[r2SCAN] Cd3Pd [P6_3/mmc, #194]: density of states within about 0.4 eV of the Fermi level = 0.356 states/eV per atom
[BEEF-vdW] UPd2Si2 [Fmmm], Pt substituting for Pd, 1 in 12: density of states within about 0.4 eV of the Fermi level = 1.330 states/eV per atom, net spin moment of the cell = 0.000 μB, largest spin moment on one atom = 2.153 μB
[MACE-MPA-0+D3(BJ) (machine-learned potential)] AgSe2Y [P-3m1, #164], (11-20) face, 16.1 Å film: surface energy = 0.93 J/m2
[HISS+SOC] Ga2In2PSb3 [P3m1, #156], (11-20) face, 6.5 Å film: computed smallest direct gap = 1.280 eV
[optPBE-vdW] AlFeIrNb [F-43m, #216], (110) face, 4.3 Å film: density of states within about 0.2 eV of the Fermi level = 1.041 states/eV per atom, spin polarisation near the Fermi level = -12.45 %, largest spin moment on one atom = 1.718 μB
[PBEsol] Mg2Pd3Zn4 [C2/m], (010) surface, 3.9 Å film: computed band gap = 0.00 eV
[HSE06] alpha-O5V2, manganese replacing vanadium (Mn_V), 1 in 8 (remark: doubtful): computed widest gap near the Fermi level = 2.835 eV; vs experiment: undoped O5V2 (layered bulk O5V2, Pmmn): optical gap = 2.35 eV (optical measurement from earlier literature)
[PBEsol+DMFT] AlCoCu [F-43m, #216], cadmium replacing copper (Cd_Cu), 1 in 16: largest lasting moment of a d shell in the paramagnet = 0.718 μB, largest instantaneous moment of a d shell = 1.565 μB
[PBEsol] Pt5SbSc [P4/mmm, #123] (remark: doubtful: the average over energy may be far from the value at the Fermi level itself, and can even change the other way): density of states within about 0.4 eV of the Fermi level = 0.251 states/eV per atom
[PBEsol+DMFT] AgLa2NiZn [P2_1/m, #11]: largest lasting moment of a d shell in the paramagnet = 0.039 μB, largest instantaneous moment of a d shell = 1.008 μB, mass enhancement of the quasiparticles = 1.042
[PET-OMat-S (machine-learned potential)] Al5GaP6Si6 [Cm, #8]: bulk modulus = 82 GPa
[PET-MAD-S 1.6+D3(BJ) (machine-learned potential)] InGa4AlAs6 [Pm], neutral In vacancy, 48-atom cell, from the pure elements: defect formation energy = 3.18 eV